L12 Co3Ti | r2SCAN | shear modulus: 65 GPa | elastic modulus: 177 GPa
rhombohedral BiNaTe2 (R-3m) | HSE06 | theoretical electronic band gap: 1.56 eV
rhombohedral Zr3O (R32), F_i center | r2SCAN | binding energy of a single interstitial F atom: 3.94 eV | effective volume of one added fluorine atom: 3.6 Å3 | change in the cell's net magnetic moment due to a single fluorine interstitial: 0.00 μ_B
tetragonal Ba4RbSb3O (I4/mcm), V_Sb center | the study of a defect in HSE06 (with r²SCAN+rVV10's lattice and size correction) | defect acceptor ionization energy EA − EV calculated with HSE06: 1.19 eV | HSE06 energy separation between the deepest antimony vacancy level and the nearer band edge: 0.37 eV | donor level below the CBM (HSE06): 0.37 eV
monoclinic TaTi2C2 (C2/c) | r2SCAN | theoretical density: 8.02 g/cm³ | energy relative to the most stable decomposition products: 71 meV/atom | cohesive energy per atom: 7.32 eV per atom | total density of states (TDOS) at EF: 0.40 per eV per atom
tetragonal InPdSc2 (P4/mmm) | r2SCAN | shear modulus: 35 GPa | elastic modulus: 92 GPa
orthorhombic Sn2CaO5 (Cmcm) | HSE06 | theoretical smallest valence-to-conduction band separation at the same k-point: 3.29 eV | bandgap calculated with spin–orbit coupling (SOC): 3.23 eV
orthorhombic Zn3Mg2SeS4 (Imm2) | r2SCAN | theoretical smallest valence-to-conduction band separation at the same k-point: 2.72 eV
Zr3AlN (Cmcm), (130) surface | BEEF-vdW, on RPBE's structures | O adsorption energy (BEEF-vdW): -3.03 eV
B1 niobium(IV) carbide, (1 0 0) face | r2SCAN (remark: on (100), O next to Nb, H to C and Nb) | energy barrier for H2O dissociation from the molecularly adsorbed state (r²SCAN): 0.67 eV | energy barrier for dissociating gaseous H2O on the surface (r²SCAN): 0.10 eV | TS energy for H2O bond scission calculated with the r2SCAN meta-GGA: 0.097 eV
triclinic GaSm7Cs8Ge8Se32 (P1) | HSEsol | cell volume per atom: 31.0 Å3/atom
RuTe2 (Pa-3) | HSE06 | theoretical electronic band gap: 0.70 eV; vs measured: band gap 0.39 eV (single crystal, optical absorption)